With M06-SX, we obtain for Cd6S5Te (space group R3) (P = 6 GPa) a theoretical minimum direct band gap of 2.192 eV.
With MS2, we obtain for ordered Hg0.375Cd0.625S0.875Se0.125 (space group P3m1) a theoretical minimum direct band gap of 0.405 eV.
Calculations on Hf2NbVO8F2 (space group Cm) with r2SCANh yield a theoretical minimum direct band gap of 4.383 eV.
With DD-RSH-CAM, we obtain for C10H4N4S4 (space group P2_1/c) (P = 4 GPa) a theoretical minimum direct band gap of 2.853 eV. In experiments on C10H4N4S4 (P21/c) at ambient pressure, the optical gap is 2.61 eV (powder, diffuse reflectance).
Calculations on GeAsSe (space group Pnna) (under uniaxial strain of +4.5% in the [100] direction, other dimensions fixed) with TPSSh yield a theoretical minimum direct band gap of 2.115 eV.
Calculations on stannite-type CdCu2SiTe4 (+2.4% biaxial strain in (110), no Poisson relaxation) with revPBE0 yield a theoretical minimum direct band gap of 1.752 eV.
Calculations on Ti3La4O12 (space group R-3) (P = 12 GPa) with PBE0 yield a theoretical minimum direct band gap of 5.337 eV. In experiments on Ti3La4O12 (R-3) at ambient pressure, the band gap is 3.95 eV (powder, diffuse reflectance onset).
Calculations on ramsdellite titania (space group Pnma) (+2.4% uniaxial deformation along [001]) with SCAN0 yield a theoretical minimum direct band gap of 5.318 eV. Experimentally, unstrained TiO2 (anatase, I41/amd) has a smallest direct gap of 3.5 eV.
With HISS, we obtain for Ni4ZrHf2As4 (space group I-42m) a theoretical minimum direct band gap of 1.205 eV and an orientationally averaged effective hole mass (harmonic average) of 0.289 m0.
With r2SCAN0, we obtain for CH7N7O4 (space group Pc) a theoretical minimum direct band gap of 4.761 eV.
Calculations on Cs2SiF6 (cesium fluorosilicate) (space group Fm-3m) (keeping the Cs2GeF6 lattice) with TASK yield a theoretical minimum direct band gap of 10.80 eV.
Calculations on Rb2TaSBr5 (space group I4mm) with LDA yield a theoretical minimum direct band gap of 1.648 eV.
Calculations on BiTaO4 (bismuth tantalate) (space group P-4m2) with PBE0@PBE yield a theoretical minimum direct band gap of 3.393 eV. Measurements on BiTaO4 (P-1) find a band gap of 3.06 eV (powder, UV-vis diffuse reflectance).
With PBEsol0, we obtain for CoCaF5 (space group C2/m) a theoretical minimum direct band gap of 5.131 eV and a maximum atom-resolved spin moment of 3.295 μ_B.
Calculations on In2AsPO6 (space group R3m) with DD-RSH-CAM yield a theoretical minimum direct band gap of 5.023 eV.
Calculations on SnLa2Br2 (space group R-3m) (keeping the La2SnI2 lattice) with HSE06+D3 yield a theoretical minimum direct band gap of 1.004 eV.
With HSE, we obtain for stannite ZnCu2SiTe4 (space group I-42m) (-3% uniaxial deformation along [110]) a theoretical minimum direct band gap of 1.083 eV. In experiments on unstrained ZnCu2SiTe4 (stannite, I-42m), the band gap is 1.47 eV (300 K, direct).
Calculations on RbScS2 (space group P63/mmc) (on the lattice of CsScS2) with HSE yield a theoretical minimum direct band gap of 3.262 eV.
With rev-vdW-DF2, we obtain for Mo2Se3Te (space group P-6m2) a theoretical minimum direct band gap of 0.802 eV. Experimentally, Mo2Se3Te (alloy, P63/mmc) has an optical gap of 1.42 eV (1 layer, photoluminescence peak).
Calculations on AgCuC4N6 (space group Amm2) (biaxially strained by +2% in the (001) plane) with r2SCAN0 yield a theoretical minimum direct band gap of 4.703 eV.
Calculations on MgPb2Se3 (space group Immm) with HSE yield a theoretical minimum direct band gap of 1.643 eV.
Calculations on ordered Rb0.5Na0.5TaO3 (space group Amm2) (keeping the KNaTa2O6 lattice) with r2SCAN+rVV10 yield a theoretical minimum direct band gap of 2.836 eV.
With HLE17, we obtain for Zn5Hg2S7 (space group I-4m2) a theoretical minimum direct band gap of 1.685 eV.
Calculations on ordered KZr0.5Ti0.5O3 (space group Cm) with HSE yield a theoretical minimum direct band gap of 4.078 eV.